Relaxed structures from a DFT study of InAs (F-43m) with Ca on 6.25% of the In sites (1.1×10²¹ cm⁻³); periodic array of neutral dopants, at the undoped r2SCAN+rVV10 lattice

They can include metastable forms, forms that only their symmetry keeps from distorting, and reference structures, such as a clean host or a free molecule. Many lattices were held, and may come from another functional.

A doped cell (CaIn15As16), relaxed in r2SCAN on the undoped crystal's lattice:
{"group": "I-43m", "cell": {"a": 12.165}, "sites": [["As", "8c", 0.1322, 0.1322, 0.1322], ["As", "24g", 0.123, 0.123, 0.6266], ["Ca", "2a", 0, 0, 0], ["In", "6b", 0, 0, 0.5], ["In", "24g", 0.0032, 0.2522, 0.2522]]}
